Simulation summary

| Crystal | Space group | Case | Method | Mean atomic volume [Å³/atom] | measured |
|---|---|---|---|---|---|
| BC8 Si | - | -0.5% (111) biaxial strain | HSE06 hybrid DFT | 18.0 | unstrained Si (Ia-3): volume = 18.26 Å³/atom (diffraction) |
| NbTiP2 | #164 | - | HISS | 15.4 | - |
| Al2PSb | Pmc21 | -1.2% uniaxial strain along [001] | r2SCAN meta-GGA | 24.5 | - |
| CrCuSe2 | #160 | 15 GPa | HSE12 | 16.8 | CrCuSe2 (R3m) at ambient pressure: volume = 18.89 Å³/atom (diffraction) |
| Al3Ga2InN6 | #156 | - | HSE06 hybrid DFT | 11.5 | - |
| ordered Sc0.5Al0.5N | #31 | - | GGA-PBEsol | 12.2 | - |
| KAgZrF6 | P312 | - | r2SCAN+rVV10 | 17.7 | - |
| SnCdRbKCl6 | #146 | - | PET-MAD-S 1.6 (machine-learned potential) | 30.0 | - |
| SnPb3S4 | #166 | 6 GPa | GGA-PBEsol | 23.1 | - |
| TaNb2 | #12 | uniaxial [100] strain of +0.5% | DFT-LDA | 17.2 | - |
| B1 AgCl | - | uniaxial [111] strain of +1.6% | PET-OMAD-S (machine-learned potential) | 20.2 | unstrained AgCl (Fm-3m): volume = 21.33 Å³/atom (diffraction) |
| ZnRb2F6 | #225 | - | vdW-DF-cx | 17.0 | - |
| SnSi7 | Cm | -0.8% biaxial strain in the (001) plane | PET-OMat-S (machine-learned potential) | 21.8 | - |
| In2Ti2O7 | C2/m | -3% biaxial strain in the (001) plane | CAM-B3LYP+SOC | 13.2 | - |
| NbBiO4 | #36 | -1% (001) biaxial strain | r2SCAN meta-GGA | 13.7 | unstrained NbBiO4 (P-1): volume = 13.55 Å³/atom (diffraction) |
| YGe2NbO8 | #82 | - | HSE06 hybrid DFT | 10.5 | - |
| scheelite-type CaMoO4 | I41/a | -1% biaxial strain in the (001) plane | MACE-MPA-0 (machine-learned potential) | 13.6 | unstrained CaMoO4 (I41/a): volume = 12.99 Å³/atom (298 K, diffraction) |
| ZrBaN2 | #129 | - | DFT-LDA | 17.4 | - |
| wurtzite AlAs | - | - | GGA-PBEsol | 22.9 | AlAs (F-43m): volume = 22.67 Å³/atom (diffraction) |
| HgMg2I4 | #166 | - | r2SCAN+rVV10 | 34.9 | - |
| Pt3La2Si | #25 | - | SevenNet-l3i5 (machine-learned potential) | 22.6 | - |
| NiV | Pm-3m | - | vdW-DF2 | 13.1 | - |
| RuNi3Mn2Sc2 | #69 | - | SevenNet-l3i5 (machine-learned potential) | 14.0 | - |
| SnInCu2Pd2 | #107 | +1.6% (110) biaxial strain | GGA-PBEsol | 16.6 | - |
| BeMg3S4 | #166 | - | r2SCAN+D4 | 16.1 | - |
| BiMgCaH | #129 | - | HSE06 hybrid DFT | 22.0 | - |
| ordered Sn0.5Si0.5HfO4 | #71 | - | PET-OMAD-S (machine-learned potential) | 11.1 | - |
| SnCuAg2S4 | #82 | - | r2SCAN+SOC | 22.2 | - |
| SnGaMn | #107 | - | HISS | 20.4 | - |
| GeO2 | #33 | uniaxial [100] strain of +0.5% | GGA-PBEsol | 15.6 | unstrained GeO2 (P42/mnm): volume = 9.22 Å³/atom (diffraction) |
| ZnSc2GeO6 | #146 | - | rigid-ion Morse (force field) | 10.8 | - |
| ordered In0.2Ga0.2Al0.6P | #44 | +1% (001) biaxial strain | r2SCAN+D3(BJ)-ATM | 21.4 | - |